HSE06 predicts that TaO2 (I4_1/a) (non-spin-polarized) has a calculated min. direct gap of 1.55 eV and a D_calc of 10.10 g/cm³. When TaO2 (P42/mnm) is measured, the band gap is 0.3 eV (film, spectroscopic ellipsometry). When TaO2 (phase not stated) is measured, the density is 10 g/cm³ (tetragonal).

r2SCAN predicts that a neutral N monovacancy in Zr2Sc3N4 (R-3m) (N-rich conditions) has a formation energy of 3.99 eV.